When BaS3 (barium sulfide) (P-421m, tetragonal) (-3% biaxial (110) strain at constant perpendicular cell length) is calculated with HSE06@PBE, the computed Eg^dir is 2.295 eV. Experiment gives BaS3 (P-421m) an optical gap of 2.6 eV (give or take 0.1, at room temperature, from a Tauc plot of transmittance, on a polycrystalline film).
When rock salt BaS ((001) in-plane biaxial strain of -0.5%) is calculated with GW (G₀W₀@PBE), the computed Eg^dir is 3.675 eV. In the lab, unstrained BaS (NaCl structure, Fm-3m) shows a smallest direct gap of 3.94 eV (2 K, at X).
When lonsdaleite Si (+3% biaxial (10-10) strain at constant perpendicular cell length) is calculated with WC, the computed Eg^dir is 0.781 eV. In the lab, unstrained Si (phase not stated) shows a smallest direct gap of 3.4 eV (4.2 K, at the Γ point).
When In2BP3 (I-4m2, tetragonal) is calculated with PBE0@PBE, the computed Eg^dir is 1.788 eV.
When CuGaSe2 (copper gallium selenide) (I-42d, tetragonal) (keeping the CuGaS2 lattice) is calculated with PW91, the computed Eg^dir is 0.979 eV. Experiment gives unstrained CuGaSe2 (chalcopyrite, I-42d) a band gap of 1.68 eV (300 K).
When wurtzite ZnO (P63mc) is calculated with r2SCAN, the computed Eg^dir is 1.245 eV. Measurements on it find a band gap of 3.2 eV (wurtzite).
When ZnTe (zinc telluride) ((001) in-plane biaxial strain of -0.5%) is calculated with WC, the computed Eg^dir is 1.211 eV. As measured, unstrained ZnTe (cubic, F-43m) has a band gap of 2.26 eV (300 K).
When BAlPSb (P3m1, trigonal) is calculated with HSE06@PBE, the computed Eg^dir is 1.852 eV.
When wurtzite CdTe (P63mc, hexagonal) is calculated with PBE0, the computed Eg^dir is 2.152 eV. Experiment gives CdTe (P63mc) a band gap of 1.47 eV (film, UV-Vis absorption).
When ZrPtGe (zirconium platinum germanide) (F-43m, cubic) ((111) in-plane biaxial strain of +1%) is calculated with LDA, the computed Eg^dir is 1.695 eV.
We ran PBEsol on LiI (lithium iodide) (Fm-3m, cubic) ((001) in-plane biaxial strain of +0.75%) and found that its computed Eg^dir is 4.302 eV. Experimentally, unstrained LiI (Fm-3m) has a band gap of 6.4 eV.
When 6H-SiC (P63mc) (-1.5% uniaxial strain along [0001]) is calculated with PBE, the computed Eg^dir is 3.205 eV. Experimentally, unstrained SiC (3C, F-43m) has a smallest direct gap of 6.0 eV (298 K).
We ran GW (G₀W₀@PBE) on NaCl (sodium chloride) (-1.6% [110] uniaxial strain) and found that its computed Eg^dir is 8.046 eV. As measured, unstrained NaCl (rock-salt, Fm-3m) has a band gap of 8.5 eV (approximate).
We ran r2SCAN+D3(BJ) on wurtzite CdSe and found that its computed Eg^dir is 1.129 eV. Measurements on it find a band gap of 1.75 eV (wurtzite, 300 K).
When rutile GeO2 (P42/mnm, tetragonal) ((001) in-plane biaxial strain of -0.5%) is calculated with PBE0, the computed Eg^dir is 4.394 eV. When unstrained GeO2 (rutile, P42/mnm) is measured, the optical gap is 5.35 eV (direct-allowed transition).
When SnSi3 (tin silicide) (P-4m2, tetragonal) is calculated with r2SCAN, the computed Eg^dir is 0.690 eV.
We ran GW (G₀W₀@PBE) on hexagonal LiO (P63/mmc, hexagonal) (+3% biaxial (11-20) strain at constant perpendicular cell length) and found that its computed Eg^dir is 5.125 eV. Experimentally, unstrained LiO (P63/mmc) has an optical gap of 3.0 eV (powder, 295 K, UV/Vis diffuse reflectance).
We ran GLLB-SC on Ga2AlP3 (gallium aluminum phosphide) (I-4m2, tetragonal) and found that its computed Eg^dir is 2.834 eV.
We ran HSE06 on antifluorite Li2Te (Fm-3m, cubic) (under 4.5 GPa pressure) and found that its computed Eg^dir is 4.568 eV.
We ran PBE on vacancy-ordered double perovskite SnRb2Cl6 and found that its computed Eg^dir is 2.568 eV. As measured, it has an optical gap of 4.42 eV (powder, diffuse reflectance).
When InGa2N3 (indium gallium nitride) (P3m1, trigonal) is calculated with PBEsol, the computed Eg^dir is 0.430 eV.
We ran PBEsol+D3(BJ) on Al2GaP2Sb (I-4m2, tetragonal) and found that its computed Eg^dir is 0.997 eV.
When LaSF (P4/nmm) is calculated with PBE0@PBE, the computed Eg^dir is 3.165 eV. Experiment gives it an optical gap of 3.0 eV (tetragonal, PbFCl type, diffuse reflectance).
We ran RPBE+SOC on alpha-GeTe (R3m) and found that its computed Eg^dir is 0.441 eV.